First-principles data

Crystal & Symmetry & Case & measured & Method & Remark & ΔEf [eV/atom] \\
\hline
WRuNi2 & I4/mmm & - & - & RPA@r²SCAN & - & 0.0 \\
NiTa2Ge2 & C2/m & - & - & GGA-PBEsol & - & -0.4 \\
Cu2ZnCl4 & I-42m & - & - & r²SCAN+rVV10 & doubtful: it includes the strain energy of another functional's geometry & -0.9 \\
ZrGaAl2 & P4/mmm & - & - & vdW-DF2 & - & -0.4 \\
Sr2MgBi2 & Cmc21 & - & - & BLYP & doubtful: it includes the strain energy of another functional's geometry & -0.9 \\
Sc6ZrTa & Pmm2 & - & - & AM05 & doubtful: it includes the strain energy of another functional's geometry & 0.1 \\
CoAu3Ta4 & P-3m1 & - & - & HSE & - & 0.6 \\
Mn4AlC2As & P-6m2 & FM ordering & - & HSE & doubtful & 0.2 \\
KMn2F7 & Cmmm & - & - & r²SCAN & - & -2.9 \\
Ba4Bi2S & I4/mmm & - & - & GGA-PBEsol & - & -1.2 \\
VPtPdCu & F-43m & - & - & r²SCAN+rVV10 & - & -0.2 \\
Mg2AgO6I & R3 & - & - & PBEsol+D3(BJ) & doubtful: it includes the strain energy of another functional's geometry & -1.4 \\
Ge3SiC6 & R3m & - & - & vdW-DF2 & - & 0.8 \\
Tl4C2Te5Se & C2 & - & - & PET-MAD-S 1.6 (machine-learned potential) & - & 0.2 \\
LuAl2 & P6/mmm & - & - & PET-MAD-S 1.6 (machine-learned potential) & - & -0.5 \\
Ba2ZrTiO6 & P4/mmm & - & - & SCAN & - & -3.6 \\
NiHf & R-3m & - & NiHf (Cmcm): formation enthalpy -96.6 kJ/mol, or -0.5006 eV/atom (298 K, direct synthesis calorimetry) & r²SCAN+rVV10 & doubtful: it includes the strain energy of another functional's geometry & -0.1 \\
La2Pd3CuAl4 & P-4m2 & - & - & rMS-RPBEl & doubtful: it includes the strain energy of another functional's geometry & -0.8 \\
C6H18F2N2Pd & C2/m & - & - & r²SCAN+rVV10+SOC & - & -0.4 \\
Nb4ZnC2As & P-6m2 & - & - & MS-B86bl & doubtful: it includes the strain energy of another functional's geometry & -0.6 \\
FeCo2Zn & Fm-3m & - & - & vdW-DF2 & doubtful: it includes the strain energy of another functional's geometry & 0.0 \\
CuAgC8As6 & Cm & - & - & r²SCAN+D3(BJ) & - & 0.7 \\
PtSnSe3 & P-1 & ordered, space group P-1 & - & r²SCAN+rVV10 & - & -0.4 \\
Pb4SSe2Te & P-4m2 & - & - & MACE-MPA-0+D3(BJ) (machine-learned potential) & doubtful: it relaxed to a cell whose proportions differ from the given one's by over 8% & -0.3 \\